DFT (r2SCAN) run on (103) GaLaBaO4 surface [P212121] (remark: with the NH3 split) finished: adsorption energy of NH3 at a cation site = -1.75 eV
DFT (r2SCAN) run on Lu3GdO6 [Ibca] finished: mean atomic volume = 14.3 Å³ per atom
DFT (r2SCAN) run on Cu2NiO3 [Pmmn], (021) surface, slab: large finished: hydrogen adsorption energy calculated with the r²SCAN functional = -1.146 eV
DFT (r2SCAN) run on Sn3Zr5P [P63/mcm] finished: magnetic moment = 0.00 μB/atom
DFT (r2SCAN) run on Ge2OsSi21O48 [C2] finished: magnetic moment = 0.03 μB/atom
DFT (r2SCAN) run on hexagonal Pd2Ge, copper interstitial (Cu_{i}) finished: Cu–host binding energy for a single guest atom = -0.63 eV, partial atomic volume of a single added Cu atom = 15.4 Å3, change in the cell's net magnetic moment due to a single copper interstitial = 0.00 μ_B
DFT (r2SCAN) run on tantalum tetratelluride (TaTe4) [P4/ncc] finished: D_calc = 7.56 g/cm^3, decomposition energy ΔEd (compound minus competing phases) = -26 meV atom⁻¹, E_coh = 3.70 eV per atom, DOS(EF) = 0.15 per eV per atom
HSE06 with spin-orbit coupling where it matters, at 300 K run on In3AgAs2Se2 [P-4m2] finished: m*_DOS,h (HSE06) = 0.45 m0
r2SCANh run on Zn12Ge5SiO24 [P1] finished: mean atomic volume = 13.1 Å³ per atom
DFT (r2SCAN) run on Rh2Ac3 [R-3c] finished: modulus of rigidity = 19 GPa, Young's modulus = 50 GPa
hybrid DFT (HSE06) run on Ag2SrSiS4 [I-42m] finished: calculated smallest direct gap = 2.34 eV, calculated Eg (with SOC) = 1.73 eV; vs measured: band gap 2.08 eV (tetragonal Ag2BaGeS4 type, powder, diffuse reflectance)
r2SCAN+rVV10 run on Al3InTe4 [P63mc] finished: modulus of rigidity = 15 GPa, Young's modulus = 38 GPa